Calculated properties

Task: estimate the rev-vdW-DF2 result for a neutral germanium vacancy (V_{Ge}) (site 13 of 13) in SnGe13C2 [Cm, monoclinic] (relative to the pure elements, supercell of 48 atoms) (remark: doubtful: it includes the strain energy of another functional's geometry).
Answer: energy of formation -0.34 eV

Q: What does r2SCAN give for a neutral selenium vacancy (V_{Se}) (next to 6 Mg) in Mg2Pb5S5Se2 [Cm, monoclinic] (calculated in a cell of 42 atoms)?
A: The mean outward displacement of first-shell atoms from the defect site is 0.296 Å and the largest host-atom relaxation distance is 0.320 Å.

Task: estimate the evGW0@PBEsol result for a neutral Se interstitial in AgInSe2O8 [C2/m] (36-atom cell).
Answer: calculated maximum bandgap in the neighbourhood of the Fermi energy 3.523 eV and calculated HOMO-LUMO gap 3.523 eV

Task: estimate the r²SCAN+D3(BJ) result for germanium at the bismuth position (Ge_{Bi}) in Cs2Sr2AsBi [P4mm, tetragonal] (1/4 substitution).
Answer: total magnetic moment per cell 1 μB and maximum site-projected spin moment 0.482 μB

Task: estimate the r²SCAN+D3(BJ)-ATM result for the (010) surface of ZrMo2B4 [Immm] (8.2 Å film).
Answer: WF 4.52 eV

Q: What does HSE06 give for the strontium telluride(10-10) surface [P63/mmc, hexagonal] (d_slab = 8.0 Å)?
A: The EA is 2.81 eV.
In experiments on SrTe (Fm-3m), the electron affinity is 2.4 eV (temperature dependence of conductivity and thermionic emission).

Task: estimate the r2SCAN result for a neutral lanthanum vacancy (V_{La}) in LaSc2Ga2 [I4/mmm, tetragonal] (relative to the pure elements, supercell of 25 atoms).
Answer: energy of formation 4.59 eV

Q: What does PBEsol give for the Ca4MgTe5(11-20) surface [R-3m, rhombohedral] (d_slab = 6.6 Å)?
A: The surface energy per unit area is 0.71 J m⁻².

Q: What does r2SCAN give for In6GaAs2PSb4 [Cm, monoclinic]?
A: The mean bond length at the As site for 4-fold coordination is 2.650 Å and the mean bond length at the P site for 4-fold coordination is 2.565 Å.

Q: What does r²SCAN+SOC give for sulfur at the oxygen position (S_{O}) (site 3 of 3) in Ca6O5F [C2/m, monoclinic] (1/15 substitution)?
A: The electronic density of states near the Fermi level (within about 0.4 eV) is 0.200 states/eV per atom.

Task: estimate the r2SCAN result for the VNiGe(0 1 0) surface [P21/m, monoclinic] (d_slab = 8.1 Å).
Answer: ⟨dNN⟩ 2.357 Å, film thickness (nucleus to nucleus) 6.319 Å and shortest nearest-neighbor distance 2.328 Å

Task: estimate the LDA+U result for the neutral copper interstitial (Cu_{i}) in Mg2STe [R3m, rhombohedral] (calculated in a cell of 64 atoms).
Answer: calculated maximum bandgap in the neighbourhood of the Fermi energy 1.310 eV and calculated HOMO-LUMO gap 0.000 eV

Task: estimate the HISS result for the Nb3Cr(1 1 0) surface [Fm-3m, cubic] (d_slab = 9.0 Å).
Answer: calculated energy band gap 0.00 eV

Q: What does r²SCAN+D3(BJ) give for a sheet of TaMo4Se10 [P1] (2 layers)?
A: The ⟨dNN⟩ is 2.528 Å, the distance between the outermost atomic planes is 9.702 Å and the mean layer spacing is 6.380 Å.

Task: estimate the HSE06 result for FeCo2Ni [R3m].
Answer: electronic density of states near the Fermi level (within about 0.2 eV) 0.425 states/eV per atom, spin polarization P close to the Fermi level -52.46 % and maximum site-projected spin moment 3.113 μB

Task: estimate the optB88-vdW result for Sr5Ga2 [C2/c, monoclinic].
Answer: electronic density of states near the Fermi level (within about 0.4 eV) 1.068 states/eV per atom

Task: estimate the optB88-vdW result for Ru7Ir5 [P3m1].
Answer: electronic density of states near the Fermi level (within about 0.4 eV) 0.894 states/eV per atom

Q: What does BEEF-vdW give for the MgCd2S3(0 1 0) surface [Immm, orthorhombic] (d_slab = 10.7 Å)?
A: The valence band maximum below the vacuum level is 5.46 eV.

Q: What does PBEsol give for BaTiV2O8 [P-3m1]?
A: The elastic constant C33 is 101.5 GPa, the elastic constant C44 is 29.81 GPa, the Poisson's ratio (Voigt–Reuss–Hill average) is 0.307, the speed of sound (longitudinal, polycrystalline) is 5.679 km s⁻¹, the transverse acoustic velocity vT in polycrystalline form is 2.997 km s⁻¹ and the elastic-constant Debye temperature TD is 401.5 K.

Task: estimate the PBEsol result for silver at the indium position (Ag_{In}) in Yb2InGe2 [P4/mbm, tetragonal] (1/6 substitution) (remark: doubtful: two programs disagree under PBEsol).
Answer: electronic density of states near the Fermi level (within about 0.4 eV) 4.596 states/eV per atom

Task: estimate the r2SCAN result for neutral antisite zinc on the aluminum sublattice (Zn_{Al}) in ZnAl [P4/nmm, tetragonal] (calculated in a cell of 32 atoms) (remark: doubtful).
Answer: electronic density of states near the Fermi level (within about 0.4 eV) 0.322 states/eV per atom

Q: What does N12-SX give for the Fr2KAlCl6(1 1 0) surface [Fm-3m, cubic] (d_slab = 7.5 Å)?
A: The calculated minimum direct energy gap is 5.196 eV.

Q: What does optB88-vdW give for the (010) surface of LaY5As6 [C2/m] (6.2 Å film) (remark: doubtful: it includes the strain energy of another functional's geometry)?
A: The surface energy per unit area is 1.62 J m⁻².

Task: estimate the PBEsol result for BaTiS4 [C2/c, monoclinic].
Answer: elastic-constant Debye temperature TD 219.9 K